Calculated properties

| Compound | Symmetry | System | Functional | Remark | Result | expt. |
|---|---|---|---|---|---|---|
| ordered W0.5Mo0.5Si2 (100) | No. 65 | 11.2-Å-thick slab | PBEsol | doubtful: it includes the strain energy of another functional's geometry | surface energy 2.5 J/m2 | - |
| ordered GaTe0.5Se0.5 | No. 160 | atomically thin sheet, 4L | HSE06@PBE | - | calculated smallest direct gap 0.998 eV | GaTe0.5Se0.5 (alloy, monoclinic, C2/m): band gap 1.8 eV (nanostructure, photoluminescence) |
| TaVMo8Ge3Si3 | C2 | - | r2SCAN+rVV10 | doubtful: it includes the strain energy of another functional's geometry | energy of mixing from V2Mo8Ge3Si3 and Ta2Mo8Ge3Si3 in the C2 structure -4.310 meV/atom | - |
| Si5C (100) | No. 44 | 7.1-Å-thick slab | PBEsol | - | mean distance to the nearest neighbour 2.005 Å; distance between the film's outermost nuclei 5.881 Å; shortest distance between two atoms 1.801 Å | - |
| wurtzite GaN (10-10) | - | 5.5-Å-thick slab | LDA | - | electron affinity 4.2 eV | electron affinity 4.06 eV ((10-10) face, scanning tunnelling spectroscopy in vacuum) |
| K4AgAuAs2 | C2/m | - | r2SCAN | doubtful: it includes the strain energy of another functional's geometry | formation energy -0.6 eV/atom | - |
| YCu | Pm-3m | Ag substituting for Cu, 1 in 16 | PBEsol | - | density of states within about 0.4 eV of the Fermi level 0.709 states/eV per atom | - |
| W2S3Se | Cm | sheet, 2 layers | rev-vdW-DF2 | - | calculated band gap 1.4 eV | - |
| CoB | No. 62 | - | PBE | doubtful: it includes the strain energy of another functional's geometry | formation energy -0.4 eV/atom | - |
| Li2F (11-20) | No. 164 | 5.8-Å-thick slab | PBE | - | density of states within about 0.2 eV of the Fermi level 0.159 states/eV per atom | - |
| zinc-blende CdSe | F-43m | (110) surface, 6.6 Å film | HSE06@PBE | - | electron affinity 4.0 eV | CdSe (P63mc): electron affinity 4.95 eV (approximate value) |
| ZrGeTe4 | No. 36 | atomically thin sheet, 2L | HSE06 | - | calculated band gap 1.0 eV | ZrGeTe4 (Cmc21): optical gap 0.5 eV (roughly, an indirect gap, at room temperature, from a Tauc plot, on bulk flakes) |
| Ta2WSi6 | - | (001) thin film, ~13 Å thick ({0001} of the parent hexagonal lattice), outermost Ta replaced by Hf | revPBE | - | density of states within about 0.2 eV of the Fermi level 0.422 states/eV per atom | - |
| Au2InSn (100) | No. 31 | 4.0-Å-thick slab | PBE | doubtful: it includes the strain energy of another functional's geometry | surface energy 0.6 J/m2 | - |
| SnBiSbTe4 | No. 166 | atomically thin sheet, 2L | LDA | - | ionization potential 5.1 eV | - |
| ordered InSe0.5S0.5 | No. 164 | - | PBE+D3(BJ) | - | calculated smallest direct gap 0.514 eV | - |